With HSE06 hybrid DFT, we obtain for Pd₄W in #139 a mean atomic volume of 15.0 Å^3/atom.
With r2SCAN+D3(BJ)-ATM, we obtain for KNaCdSnS4 in I-4 a mean atomic volume of 26.1 Å^3/atom.
Calculations on NbAuAl2 in P4/mmm (+1% biaxial strain in the (100) plane) with r2SCAN+SOC yield a mean atomic volume of 16.2 Å^3/atom.
Calculations on fluorite-type PtSn2 in Fm-3m with HSE06 hybrid DFT yield a mean atomic volume of 22.5 Å^3/atom. In the lab, it shows a volume of 22.25 Å³/atom (diffraction).
With DFT-LDA, we obtain for HgSe in Pnma a mean atomic volume of 25.0 Å^3/atom. Experimentally, HgSe (F-43m) has a volume of 27.98 Å³/atom (diffraction).
Calculations on BiAgCa in #216 with DFT (PBEsol) yield a mean atomic volume of 26.9 Å^3/atom.
Calculations on barium aluminum tantalate in #225 (P = 10 GPa) with PET-OMat-S (machine-learned potential) yield a mean atomic volume of 12.4 Å^3/atom.
Calculations on WMo₃ in #223 with HSE06 hybrid DFT yield a mean atomic volume of 15.8 Å^3/atom.
With PET-MAD-S 1.6+D3(BJ) (machine-learned potential), we obtain for La₂SeF₂Cl₂ in #166 (uniaxial strain ∥ [11̄00]: +1.2%) a mean atomic volume of 22.3 Å^3/atom.
Calculations on Zr₂ScMgN in #123 with MS-PBEl yield a mean atomic volume of 18.5 Å^3/atom.
Calculations on Ni₅V in #2 with r2SCAN meta-GGA yield a mean atomic volume of 10.7 Å^3/atom.
Calculations on Mg₅CaGe₂O₂ in #44 with DFT-LDA yield a mean atomic volume of 15.8 Å^3/atom.